DFT results

Task: estimate the PBEsol result for Ag₂PbSnS₄ (C2/m, monoclinic) (under uniaxial strain of +0.8% in the [100] direction).
Answer: calculated band gap 0.00 eV

Task: estimate the HSE06@PBE result for MgCd₂Zn₃Se₆ (P31m, trigonal) (under uniaxial strain of -1.2% in the [11̄00] direction).
Answer: calculated band gap 2.14 eV

Task: estimate the HSE06@PBE result for zinc blende CdS (F4̄3m, cubic) (under uniaxial strain of +1% in the [001] direction).
Answer: calculated band gap 2.01 eV
Experimentally, unstrained CdS (sphalerite, F-43m) has a band gap of 2.42 eV (298 K).

Task: estimate the PBE result for La3FeAl2O9 (P4/mmm) (-3% uniaxial strain along [001]).
Answer: calculated band gap 0.00 eV

Q: What does optB88-vdW give for W₂MoSi₆ (C222, orthorhombic) (-1.5% uniaxial deformation along [001], cell otherwise fixed)?
A: The calculated band gap is 0.00 eV.

Task: estimate the r²SCAN result for TaVO5 (I4mm).
Answer: calculated band gap 0.44 eV

Task: estimate the LDA+SOC result for CuPt-ordered In₂AsSb.
Answer: calculated band gap 0.00 eV
As measured, InAs0.50Sb0.50 (alloy, zinc blende, F-43m) has a band gap of 0.11 eV (film, 5 K, magneto-infrared transmission).

Q: What does PBEsol give for InSb (R3̄m, rhombohedral)?
A: The calculated band gap is 0.00 eV.
As measured, InSb (cubic, F-43m) has a band gap of 0.18 eV (300 K).